Computed values

| formula | symmetry | case | method | remark | result | lab value |
|---|---|---|---|---|---|---|
| tetragonal Eu4Sb2O | #139 | - | PBEsol+SOC | - | maximum local spin moment 6.594 μB; max. abs. orbital moment on a single atom 0.288 μB | - |
| cubic hafnium manganese rhodium germanide HfMnRhGe | #216 | - | DFT-r2SCAN | - | calculated direct band gap 0.520 eV | - |
| tetragonal CuPdAsO | #129 | (001) plane strained biaxially by +1.5%, remaining dimensions unchanged | DFT (LDA) | - | N(E) within ~0.2 eV of EF 0.529 states/eV per atom | - |
| YLuN2 | P-3m1 | +1.2% biaxial strain in the (0001) plane | DFT-r2SCAN | - | V/N 14 Å³ per atom | - |
| tetragonal intermetallic TiPt2Al5 | #139 | - | DFT-r2SCAN | - | elastic constant C33 245.2 GPa; elastic constant C44 83.24 GPa; Voigt-Reuss-Hill Poisson ratio ν_VRH 0.264; polycrystalline longitudinal sound velocity 5.522 km s⁻¹; aggregate shear-wave velocity VS 3.129 km s⁻¹; θD from elastic constants 418.9 K | - |
| tetragonal barium titanium tin sulfide Ba2TiSnS6 | #99 | - | DFT (LDA) | doubtful: it relaxed to a cell whose proportions differ from the given one's by over 8% | V/N 23 Å³ per atom | - |
| monoclinic GaInS2Se | #8 | - | MS2 | doubtful: it includes the strain energy of another functional's geometry | formation enthalpy -0.6 eV per atom | - |
| tetragonal intermetallic Ba2Pt3CuSn4 | #115 | - | HSEsol+SOC | - | V/N 23 Å³ per atom | - |
| rhombohedral magnesium lanthanum hafnium oxide MgLa2HfO6 | #148 | using the MgLa2GeO6 cell parameters | TM | - | effective mass of electrons 1.66 m_0 | - |
| tetragonal intermetallic Ta4FeIr3 | #139 | - | DFT-r2SCAN | without LO-TO splitting | highest optical phonon frequency at Γ 228 cm⁻¹ | - |
| cubic intermetallic MnCo2Sn | #225 | - | DFT-PBEsol | - | formation enthalpy -0.1 eV per atom | formation enthalpy = -62.5 kJ/mol (give or take 0.029, at 298 K, by direct synthesis calorimetry) |
| orthorhombic francium thallium manganese fluoride FrTlMnF5 | #47 | - | Hartree-Fock | - | isotropic shear modulus μ (Hill approximation) 8.67 GPa; isotropic Young's modulus in the Voigt–Reuss–Hill (VRH) scheme 22.61 GPa; highest zone-center phonon frequency of the computed cell 583.6 cm⁻¹; maximum local spin moment 3.629 μB; Voigt-Reuss-Hill Poisson ratio ν_VRH 0.304; polycrystalline longitudinal sound velocity 2.478 km s⁻¹ | - |